Simulation summary

Tl<sub>2</sub>MnSnTe<sub>4</sub> (space group I-42m) by HSE06 hybrid DFT (remark: not the ground state) => average volume per atom 33.4 A^3/atom [observed: volume = 31.72 Å³/atom (175 K, diffraction)]
Co<sub>8</sub>Cu (space group I4/mmm) by r2SCAN meta-GGA => average volume per atom 10.9 A^3/atom
Ti<sub>3</sub>InAl<sub>4</sub>N<sub>8</sub> (space group P3m1) by r2SCAN meta-GGA => average volume per atom 11.8 A^3/atom
Sn<sub>3</sub>TeSe<sub>3</sub> (space group P2<sub>1</sub>/m) by MACE-MPA-0 (machine-learned potential) => average volume per atom 30.6 A^3/atom
Ti4CoAg3 (space group P4/mmm) by r2SCAN meta-GGA => average volume per atom 16.2 A^3/atom
ZnAlSbTe (space group R3m) by HSE06 hybrid DFT => average volume per atom 29.2 A^3/atom
NbMoCr<sub>2</sub>C<sub>2</sub> (space group P4mm) by GGA-PBEsol => average volume per atom 11.0 A^3/atom
Rb2CaZn2Se2S2 (space group Cm) by SevenNet-0 (machine-learned potential) => average volume per atom 27.6 A^3/atom
astatine (space group Cmce) by rVV10 => average volume per atom 45.2 A^3/atom
LaYAl<sub>2</sub> (space group I4/mmm) by r2SCAN meta-GGA => average volume per atom 25.4 A^3/atom
Sc<sub>2</sub>Te (space group I4/mmm) by PET-OMat-S (machine-learned potential) => average volume per atom 22.9 A^3/atom
Pb4Cd2TeSSe4 (space group C2) by HSE06 hybrid DFT => average volume per atom 27.8 A^3/atom
Cs<sub>5</sub>H<sub>4</sub>Br (space group C2/m) by GGA-PBEsol => average volume per atom 34.3 A^3/atom
Pb<sub>4</sub>CdSe<sub>2</sub>Te<sub>3</sub> (space group Cm) by PET-OMat-S (machine-learned potential) => average volume per atom 31.8 A^3/atom
tungsten sulfoselenide (space group Cm) by r²SCAN+D3(BJ) => average volume per atom 19.4 A^3/atom
Al2GaTe3 (space group C2/m) by DFT-LDA => average volume per atom 24.2 A^3/atom
PdSi<sub>2</sub> (space group Pnnm) by MACE-MPA-0 (machine-learned potential) => average volume per atom 16.1 A^3/atom
Cd2Zn2S3Se (space group Cm) by GGA-PBEsol => average volume per atom 22.6 A^3/atom
NbMoWCrN2 (space group P4mm) by GGA-PBEsol => average volume per atom 11.6 A^3/atom
InGa<sub>3</sub>Se<sub>3</sub>S (space group Pm) by PET-OMat-S+D3(BJ) (machine-learned potential) => average volume per atom 24.9 A^3/atom
Ba<sub>3</sub>SrCa<sub>2</sub> (space group P4/mmm) by WC => average volume per atom 48.4 A^3/atom
Cd<sub>4</sub>ZnTe<sub>5</sub> (space group Cm) by r2SCAN meta-GGA => average volume per atom 33.8 A^3/atom
TaNbMoMn (space group P4mm) by r2SCAN meta-GGA => average volume per atom 15.5 A^3/atom
SrAuCuSi<sub>2</sub> (space group I-4m2) by GGA-PBEsol => average volume per atom 18.1 A^3/atom
NbSn<sub>2</sub>PtTe<sub>8</sub> (space group P2/m) by r²SCAN+D3(BJ) => average volume per atom 29.7 A^3/atom
HfZrTiSnS8 (space group P2/m) by BEEF-vdW => average volume per atom 24.0 A^3/atom
Y3ScAl4O12 (space group Pm) by r2SCAN meta-GGA => average volume per atom 10.0 A^3/atom
Hf<sub>2</sub>ZrNbN<sub>4</sub> (space group P-6m2) by PET-MAD-S 1.6 (machine-learned potential) => average volume per atom 11.4 A^3/atom
CaAg2GeS2Se2 (space group C2) by HSE06 hybrid DFT => average volume per atom 24.2 A^3/atom
CoZnSn (space group Ama2) by MACE-MPA-0 (machine-learned potential) => average volume per atom 17.3 A^3/atom
K<sub>2</sub>NaYCl<sub>6</sub> (space group R-3) by r2SCAN meta-GGA => average volume per atom 28.6 A^3/atom
Ba<sub>2</sub>Pt<sub>3</sub>Zn<sub>6</sub> (space group P-62m) by r2SCAN meta-GGA => average volume per atom 21.0 A^3/atom